- WMoS4 [P-6m2], +1.2% biaxial strain in the (0001) plane: PBE+D3(BJ) static k value 12.4
- Al5B2N7 [R3m]: PBEsol cell volume per atom 9.2 Å³ per atom
- ordered TaMoSe0.5Te3.5 [Pm], (001) plane strained biaxially by +0.75%: rVV10 cell volume per atom 26.7 Å³ per atom
- 1T-Se2Sn [P-3m1], (0001) plane strained biaxially by -0.5%: MACE-MPA-0+D3(BJ) (machine-learned potential) (remark: without LO-TO splitting) top zone-centre optical mode 215 cm⁻¹
- B1 HNa, (001) plane strained biaxially by -0.5%: SCAN cell volume per atom 13.5 Å³ per atom [expt.: unstrained HNa (Fm-3m): volume 14.53 Å³/atom (diffraction)]
- Sr2LaTaO6 [Pmm2], at 2 GPa: PBEsol calculated band gap Eg 2.37 eV
- ordered ZnS0.5Se0.5 [P3m1], (0001) plane strained biaxially by +2%: Stillinger-Weber (force field) cell volume per atom 21.9 Å³ per atom
- ordered BaZr0.5Ti0.5O3 [P4/mmm], +2% uniaxial deformation along [001]: r2SCAN mean strain normal to the load axis -0.446 %